Calculated properties

- SrCr2C2 in I4/mmm, +1% biaxial strain in the (001) plane: HSE06 hybrid DFT calculated E$_{gap}$ 0.00 eV
- rhombohedral Sr$_2$SbCl in R$\bar{3}$m: HSE12 calculated E$_{gap}$ 1.82 eV
- SrHg2In2 in I4/mmm, on the lattice of SrHg2Al2: HSE12s calculated E$_{gap}$ 0.00 eV
- NaAlTe2 in I-42d, on the lattice of AgAlTe2: DFT (PBEsol) calculated E$_{gap}$ 2.62 eV
- tetragonal MgGa$_2$SiN$_4$ in I$\bar{4}$2m, +3% biaxial strain in the (001) plane: r2SCAN meta-GGA calculated E$_{gap}$ 3.04 eV
- AlGaSb2 in R3m, 1 + 1 superlattice: N12-SX calculated E$_{gap}$ 1.01 eV
- CsK2Sb in Fm-3m, -3% biaxial strain in the (001) plane: DD-RSH-CAM calculated E$_{gap}$ 1.72 eV [measured: CsK2Sb (cubic, Fm-3m): band gap = 1.0 eV (p-type photocathode)]
- A15 V3Si in Pm-3n, -2% uniaxial strain along [110]: HSE06 hybrid DFT calculated E$_{gap}$ 0.00 eV [measured: unstrained V3Si (Pm-3n): band gap = 0 eV (a metal, no gap)]
- monoclinic Si$_4$GeSn$_3$ in P2, +1.2% uniaxial strain along [001]: DFT (PBEsol) calculated E$_{gap}$ 0.00 eV
- 4H-ZnS, +2% uniaxial strain along [11-20], other dimensions held: HSE12 calculated E$_{gap}$ 3.67 eV [measured: unstrained ZnS (4H, P63mc): band gap = 3.85 eV]
- tetragonal LaTaSi in P4/nmm: HSE06 hybrid DFT calculated E$_{gap}$ 0.00 eV
- orthorhombic Na$_2$O in Pnma: DFT (PBEsol) calculated E$_{gap}$ 1.91 eV
- trigonal Pt$_4$S$_3$Se$_2$Te$_3$ in P3m1: r2SCAN+rVV10 calculated E$_{gap}$ 0.00 eV
- tetragonal Mg$_3$CdO$_4$ in P4/mmm: DD-RSH-CAM calculated E$_{gap}$ 4.24 eV
- hexagonal CsCaAt$_3$ in P6$_3$/mmc: r2SCAN meta-GGA calculated E$_{gap}$ 3.32 eV
- cubic Ba$_2$AlNbO$_6$ in Fm$\bar{3}$m, +1% uniaxial strain along [111]: DFT-LDA calculated E$_{gap}$ 2.98 eV
- CdTl4P4S in R3m: r2SCAN+SOC calculated E$_{gap}$ 0.00 eV
- RbSnBr3 in R-3c: HSE06 hybrid DFT calculated E$_{gap}$ 1.51 eV
- monoclinic NbAs$_2$ in C2/m, -3% biaxial strain in the (100) plane: HSE06 hybrid DFT calculated E$_{gap}$ 0.00 eV [measured: unstrained NbAs2 (C2/m): band gap = 0 eV (a metal, no gap)]
- monoclinic Au$_2$InSn in Pm: HSE06 hybrid DFT calculated E$_{gap}$ 0.00 eV
- monoclinic LiHSe in Cc, -1.6% uniaxial strain along [001]: r2SCAN meta-GGA calculated E$_{gap}$ 3.22 eV
- tetragonal BCl in P4$_2$/nmc, at 2 GPa: TASK calculated E$_{gap}$ 3.64 eV
- tetragonal Pt$_2$Si, +2.4% biaxial strain in the (100) plane: HSE06 hybrid DFT calculated E$_{gap}$ 0.00 eV
- cubic ZrO2 in Fm-3m: SCAN calculated E$_{gap}$ 3.86 eV [measured: band gap = 5.8 eV (cubic fluorite, indirect)]